Calculated properties

According to r2SCAN+rVV10, W2MoSi6 (C222) has an average volume per atom of 13.3 A^3/atom.

According to PBEsol, WMoO6 (Pmm2, orthorhombic) has an average volume per atom of 13.9 A^3/atom.

According to PBE+rVV10L, HfZrSiGeO8 (I-4m2, tetragonal) has an average volume per atom of 11.4 A^3/atom.

According to GFN1-xTB (tight binding), In4Ga3AlN8 (P-4, tetragonal) (+1% (001) biaxial strain) has an average volume per atom of 14.9 A^3/atom.

According to PBE, antifluorite Li2Te has an average volume per atom of 23.1 A^3/atom. When Li2Te (Fm-3m) is measured, the volume is 22.93 Å³/atom (diffraction).

According to PBEsol, MgZnO2 (Pmn21, orthorhombic) has an average volume per atom of 11.9 A^3/atom.

According to PBE, CuAl4 (I4/mmm, tetragonal) has an average volume per atom of 15.3 A^3/atom.

According to MEAM (force field), Mn3Co4 (R-3m, rhombohedral) (-2% (0001) biaxial strain) has an average volume per atom of 11.2 A^3/atom.

At the PET-OMAD-S (machine-learned potential) level, SnSi5 (Imm2, orthorhombic) (-3% (001) biaxial strain) shows an average volume per atom of 21.3 A^3/atom.

At the PET-OMat-S (machine-learned potential) level, CoCu (Pm-3m, cubic) shows an average volume per atom of 11.3 A^3/atom.

At the MACE-MPA-0 (machine-learned potential) level, GeSnO4 (Pmn21) shows an average volume per atom of 11.1 A^3/atom.

At the PBE+D3(BJ) level, ZrPtS2Se2 (P3m1, trigonal) shows an average volume per atom of 21.5 A^3/atom.